DFT results

DFT-LDA gives VAg3Te4 in P-43m a cell volume per atom of 29.3 Å³ per atom.
HSE gives LiInTe2 in P-3m1 (at 6 GPa) a cell volume per atom of 23.7 Å³ per atom.
r²SCAN gives KAu in Fm-3m a cell volume per atom of 37.0 Å³ per atom.
optB86b-vdW gives Ca2PbSb2 in Immm a cell volume per atom of 29.9 Å³ per atom.
HSE gives Al3In4P6Sb in Cm a cell volume per atom of 24.4 Å³ per atom.
r²SCAN predicts that CuAu-type GaCuS2 (remark: doubtful: two programs disagree under PBEsol) has a cell volume per atom of 18.6 Å³ per atom. In the lab, GaCuS2 (I-42d) shows a volume of 18.75 Å³/atom (diffraction).
HSE gives MoO2 in Fm-3m a cell volume per atom of 9.8 Å³ per atom. Experiment gives MoO2 (P21/c) a volume of 10.83 Å³/atom (diffraction).
GGA-PBEsol predicts that Sc3Ba3Ge2SbO14 in P321 has a cell volume per atom of 15.4 Å³ per atom.
rev-vdW-DF2 predicts that ScAlRh2 in Fm-3m has a cell volume per atom of 14.8 Å³ per atom.
GGA-PBEsol predicts that ZrNbGe2As2 in P4mm has a cell volume per atom of 17.5 Å³ per atom.
DFT-LDA gives SnNi2Au in P4/mmm a cell volume per atom of 13.9 Å³ per atom.
r²SCAN predicts that ZrWSi in Ima2 has a cell volume per atom of 16.6 Å³ per atom.
r²SCAN predicts that Cu2InBSe4 in I-4 has a cell volume per atom of 20.6 Å³ per atom.
mBEEF gives GaBAs2 in R3m ((10-10)-plane biaxial strain: -0.5%) a cell volume per atom of 17.9 Å³ per atom.
MS0 predicts that Ba3OS2 in P-3m1 has a cell volume per atom of 28.7 Å³ per atom.
PET-OMat-S (machine-learned potential) gives ZnFeY2C in P4/mmm (under uniaxial strain of +3.6% in the [110] direction) a cell volume per atom of 18.3 Å³ per atom.